First-principles data

* Sr2Ni3 in Cmce, no. 64: SevenNet-l3i5 (machine-learned potential) cell volume per atom 20.7 A^3/atom
* Sr4CdInSi2 in Pmm2: r²SCAN cell volume per atom 32.0 A^3/atom
* CaSn2O3 in Pnma, no. 62: r²SCAN+D3(BJ) cell volume per atom 17.9 A^3/atom
* LaRuIn in P-62m, no. 189: PET-OMAD-S (machine-learned potential) cell volume per atom 22.2 A^3/atom
* Ba2SiO4 in P21/m, no. 11: MACE-MPA-0 (machine-learned potential) cell volume per atom 18.7 A^3/atom; vs experimental value: Ba2SiO4 (Pnma): volume 15.84 Å³/atom (diffraction)
* Cs2PdTe2 in Immm, no. 71: SevenNet-0 (machine-learned potential) cell volume per atom 40.7 A^3/atom
* Sn3GeSi2 in Cm, no. 8: PET-OMat-S (machine-learned potential) cell volume per atom 28.4 A^3/atom
* ordered In0.8Ga0.2As0.8Sb0.2 in I-4m2, no. 119: MACE-MPA-0 (machine-learned potential) cell volume per atom 29.7 A^3/atom
* DyAgPb in P63mc, no. 186: r²SCAN cell volume per atom 25.2 A^3/atom
* SrRuGe3 in P63/mmc, no. 194: r²SCAN+rVV10 cell volume per atom 19.2 A^3/atom
* In4AlAsSb4 in I-4m2: HSE06 cell volume per atom 32.5 A^3/atom
* Ba2ZnBi2 in Ibam, no. 72: HSE06 cell volume per atom 38.0 A^3/atom; vs experimental value: volume 36.96 Å³/atom (200 K, diffraction)
* TiRhPtCu in P-1, no. 2: HSE06 cell volume per atom 13.7 A^3/atom
* rock-salt PuBi: r²SCAN (remark: not the ground state) cell volume per atom 33.9 A^3/atom
* C7NH3S in P1, no. 1: PET-OMat-S+D3(BJ) (machine-learned potential) cell volume per atom 10.8 A^3/atom; vs experimental value: volume 10.49 Å³/atom (diffraction)
* Sc3AlO in Pmmm, no. 47: HSE06 cell volume per atom 17.2 A^3/atom
* RhPd5 in P4/mmm, no. 123: PET-MAD-S 1.6 (machine-learned potential) cell volume per atom 14.7 A^3/atom
* Pt4NiAg in P4/mmm, no. 123: PBEsol cell volume per atom 14.5 A^3/atom
* La3LuCo2Sn5 in Cm, no. 8: PBEsol cell volume per atom 24.2 A^3/atom
* SnPtTa4Te12 in P-1, no. 2: rev-vdW-DF2 cell volume per atom 27.7 A^3/atom
* Zr2TiSe6 in C2/m, no. 12: r²SCAN+D3(BJ) cell volume per atom 24.4 A^3/atom
* SrZnO2 in P3121: rigid-ion Morse (force field) cell volume per atom 15.5 A^3/atom; vs experimental value: SrZnO2 (Pnma): volume 13.90 Å³/atom (diffraction)
* In3GaSb4Se4Te8 in Pm: rev-vdW-DF2 cell volume per atom 29.6 A^3/atom
* Cs4RhO4 in C2/m, no. 12: r²SCAN cell volume per atom 24.6 A^3/atom
* LiAlO2 in R3m: PBEsol cell volume per atom 10.1 A^3/atom; vs experimental value: LiAlO2 (P41212): volume 10.43 Å³/atom (345 K, diffraction)
* AgInSn2 in P4/mmm, no. 123: r²SCAN cell volume per atom 24.3 A^3/atom
* In4SnTe5 in I4/mmm, no. 139: PBEsol cell volume per atom 29.6 A^3/atom
* ordered Zr0.5Ti0.5Te2 in C2/m, no. 12: r²SCAN+D3(BJ) cell volume per atom 28.9 A^3/atom
* HfPt2Pb in P4/mmm, no. 123: HSE06 cell volume per atom 19.0 A^3/atom
* rock-salt SnTe in Fm-3m: SevenNet-l3i5 (machine-learned potential) cell volume per atom 33.0 A^3/atom; vs experimental value: volume 31.55 Å³/atom (diffraction)
* L12 YbTl3: SevenNet-l3i5 (machine-learned potential) cell volume per atom 28.5 A^3/atom
* Si2CSn in P2/m: PBEsol cell volume per atom 18.3 A^3/atom